Simulation summary

Ge1 Pt6 Si2 (P-6, no. 174)
functional: LAK
remark: doubtful: it includes the strain energy of another functional's geometry
ΔE_f: -0.53 eV/atom

copper germanium selenide (Cm, no. 8)
functional: SevenNet-l3i5 (machine-learned potential)
ΔE_f: -0.21 eV/atom
experiment: Cu2GeSe3 (Cc): formation enthalpy = -173.9 kJ/mol (powder, 298 K, EMF with a solid Cu+ electrolyte)

NaAuC2N2 (R-3)
functional: PBEsol
ΔE_f: -0.01 eV/atom

Al5P4As (R3m)
functional: AM05
ΔE_f: -0.50 eV/atom

Au3 Co3 Mn2 (P-4m2, no. 115)
functional: PBEsol
ΔE_f: 0.10 eV/atom

Ba3 O9 Sn1 Zr2 (P4/mmm, no. 123)
functional: PBEsol
ΔE_f: -3.07 eV/atom

Cu2 Ti1 Zr1 (Pmma, no. 51)
functional: PBE
ΔE_f: -0.06 eV/atom

Ge2 Sc2 Te5 (P-3m1, no. 164)
functional: rVV10
ΔE_f: -0.67 eV/atom

HfMoSe2Te2, sheet
functional: MACE-MPA-0 (machine-learned potential)
ΔE_f: -0.67 eV/atom

B2 C2 Ce1 (P4/mbm, no. 127)
functional: PET-OMat-S (machine-learned potential)
ΔE_f: -0.49 eV/atom

B1 Hf6 Sn2 (P-62m, no. 189)
functional: LAK
remark: doubtful: it includes the strain energy of another functional's geometry
ΔE_f: -0.36 eV/atom

copper(I) chloride (Fm-3m, no. 225)
functional: PBE+D3(BJ)
ΔE_f: -0.26 eV/atom
experiment: CuCl (nantokite, F-43m): formation enthalpy = -137.2 kJ/mol (298 K)

O6 Sc1 Sn2 Ta1 (Pmm2, no. 25)
functional: revTPSS
remark: doubtful: it includes the strain energy of another functional's geometry
ΔE_f: -2.33 eV/atom

S1 Se1 Sn1 Zn1 (Pmc21, no. 26)
functional: LDA
ΔE_f: -0.44 eV/atom

Lu1 Ni9 Si4 (I4/mcm, no. 140)
functional: PBE
ΔE_f: -0.56 eV/atom

copper(I) phosphide (P-3m1, no. 164)
functional: PBEsol
ΔE_f: -0.03 eV/atom
experiment: Cu3P (P63cm): formation enthalpy = -36.2 kcal/mol (298 K)

Bi4 Ca2 Hf1 Mn1 (P-4m2, no. 115)
functional: PBE
remark: doubtful: it includes the strain energy of another functional's geometry
ΔE_f: -0.33 eV/atom

Al1 Ca2 Nb1 O6 (P4/mmm, no. 123)
functional: MACE-MPA-0 (machine-learned potential)
ΔE_f: -3.03 eV/atom

Ga1 In1 Se2 (I222, no. 23)
functional: MACE-MPA-0 (machine-learned potential)
ΔE_f: -0.45 eV/atom

Cd2 Se2 Sn1 Te1 (Imm2, no. 44)
functional: PBE
remark: doubtful: it includes the strain energy of another functional's geometry
ΔE_f: -0.38 eV/atom

Cd3 Mg1 O6 Zn2 (P31m, no. 157)
functional: PBEsol
ΔE_f: -1.40 eV/atom

Al1 Ga1 In2 O6 (P-6m2, no. 187)
functional: PBEsol
ΔE_f: -2.10 eV/atom

A15 Nb3Ga
functional: PBEsol
ΔE_f: -0.22 eV/atom

As3 Ga4 Sb1 (P-43m, no. 215)
functional: PBEsol
ΔE_f: -0.24 eV/atom